Computed values

crystal & symmetry & case & theory & remark & result & experiment \\
\hline
MgY2Se3 & - & (001) film, film thickness ~9 Å, plane indexed on the ordered lattice & PBEsol+U & - & E_vac − EF 2.4 eV & - \\
ordered Mg0.5Cd0.5Te & No. 8 & (010) face, 4.6 Å thick film & GGA-PBEsol & - & conduction band minimum below the vacuum level 3.3 eV & - \\
Pb3Sn2SeTe4 & No. 139 & - & LDA & - & lowest zone-centre optic mode frequency (negative when imaginary) -32.15 cm⁻¹ & - \\
Chevrel phase CaMo6Se8 & - & substitutional tellurium on the selenium site (next to 1 Ca and 3 Mo), on 1 of 16 sublattice sites & BLYP & - & DOS near EF (about ±0.4 eV) 0.400 states/eV per atom & - \\
InAl2C & P63/mmc & (10-10) surface, 13.5 Å film & HISS & - & calculated electronic band gap 0.0 eV & - \\
CoPdCuSn & No. 156 & - & HSE & doubtful: it includes the strain energy of another functional's geometry & formation energy from the elements 0.3 eV/atom & - \\
ordered Li2SiTe0.5Se2S0.5 & No. 8 & - & PET-OMat-S+D3(BJ) (machine-learned potential) & - & vt (polycrystal) 2.082 km s⁻¹; θD from elastic constants 245.9 K & - \\
CaB2C2 & No. 140 & (100) face, 10.7 Å thick film & revTPSS & - & ionisation energy 5.1 eV & - \\
Mg4PdBi & No. 15 & (001) face, 7.9 Å thick film & r²SCAN & - & surface energy γ 0.8 J m-2 & - \\
PoHgSe2 & C2/m & sheet, 4 layers & HSE06+D3 & - & effective mass of electrons 0.26 m_e & - \\
TiRuFeAl & No. 216 & (110) face, 4.2 Å thick film & GGA-PBEsol & - & E_vac − EF 4.5 eV & - \\
ZrCuGa & No. 62 & (010) face, 4.1 Å thick film & GGA-PBEsol & - & surface energy γ 1.8 J m-2 & - \\
Y5PdTe4 & - & (110) film, about 13 Å thick (on the ordered crystal's own axes), with S for the outermost Te & GGA-PBEsol & - & DOS near EF (about ±0.2 eV) 0.755 states/eV per atom & - \\
Pt4Ni5 & I4/mmm & (100) surface, 15.6 Å film & r²SCAN & - & DOS near EF (about ±0.2 eV) 0.964 states/eV per atom; spin polarization ratio near the Fermi energy -60.88 %; largest on-site spin moment 1.033 μB & - \\
Al2InGaTeSeS2 & Pm & - & DD-RSH-CAM & - & calculated electronic band gap 2.4 eV & - \\
GdCuO2 & No. 166 & (11-20) face, 3.6 Å thick film & r²SCAN & - & magnetic moment per atom 1.8 μB per atom & - \\
Sc3Rh & No. 62 & (110) face, 7.8 Å thick film & WC & - & E_vac − EF 2.9 eV & - \\
WMo4S5Se5 & Cm & sheet, 1 layer & r2SCAN+D3(BJ) & - & ⟨dNN⟩ 2.439 Å; height difference Δz between the highest and lowest atoms 3.414 Å; lattice parameter a 3.240 Å; b 28.00 Å & - \\
Ga3AlN3As & No. 6 & substitutional mercury on the gallium site (site 4 of 6), on 1 of 12 sublattice sites & r2SCAN+SOC & - & DOS near EF (about ±0.4 eV) 0.043 states/eV per atom & - \\
anti-Th3P4-type Y4Sb3 & - & - & r²SCAN & - & lattice parameter a 9.203 Å & a = 9.05 Å (diffraction) \\
Al5PSb4 & I-4 & neutral Sb vacancy, 40-atom cell & vdW-DF-cx & doubtful: a missing or small moment may come from starting with too little spin, or none & calculated gap between the highest occupied and lowest unoccupied levels 0.000 eV & - \\
Sr2YAgSe4 & No. 10 & neutral yttrium vacancy defect, supercell of 32 atoms & r2SCAN+rVV10 & doubtful: the moment doesn't fit the electron count, so bands are partly filled on this k-mesh & total spin magnetic moment of the cell 2.138 μB; largest on-site spin moment 0.201 μB & - \\
BaCaCdSb2 & No. 36 & (100) face, 4.7 Å thick film & r²SCAN & - & calculated Eg (direct) 1.195 eV & - \\
CuIn2AsTe2 & No. 119 & (100) face, 8.7 Å thick film & GAM & doubtful: it includes the strain energy of another functional's geometry & surface energy γ 0.3 J m-2 & - \\